{"compound": "SnPb3", "space_group": "Fm-3m", "system": "on the lattice of ZnPb3", "method": "DFT-PBEsol", "calculated E_gap [eV]": 0.0}
{"compound": "Zr4AlN3", "space_group": "P63/mmc", "method": "DFT-r2SCAN", "volume [Å^3/atom]": 14}
{"compound": "IrNi2RuSi4", "space_group": "Pm", "system": "at 6 GPa", "method": "MACE-MPA-0 (machine-learned potential)", "volume [Å^3/atom]": 13}
{"compound": "SrPbTi2O6", "space_group": "P4mm", "system": "at the lattice parameters of CaPbTi2O6", "lab value": "unstrained SrPbTi2O6 (alloy, P4mm): static permittivity = 813 (298 K, dielectric measurement at 100 Hz)", "method": "DFT-PBE", "static εr": 33}
{"compound": "BaSnHf2O6", "space_group": "Amm2", "system": "+0.5% uniaxial strain along [100]", "method": "DFT-PBE", "maximum distance from Ba to its first-shell neighbors [Å]": 3.078, "strain averaged over the two transverse directions [%]": -0.117}
{"compound": "TaNi3", "space_group": "Pmmn", "system": "-3.6% uniaxial deformation along [001]", "lab value": "unstrained TaNi3 (Pmmn): volume = 12.34 Å³/atom (diffraction)", "method": "PET-OMat-S (machine-learned potential)", "volume [Å^3/atom]": 12}
{"compound": "rutile titania", "system": "biaxially strained by +2.25% in the (001) plane, cell otherwise fixed", "lab value": "unstrained TiO2 (rutile, P42/mnm): band gap = 3.0 eV (bulk)", "method": "PBE0", "calculated E_gap [eV]": 4.0}
{"compound": "NbMoSeTe3", "space_group": "P3m1", "method": "rev-vdW-DF2", "calculated E_gap [eV]": 0.0}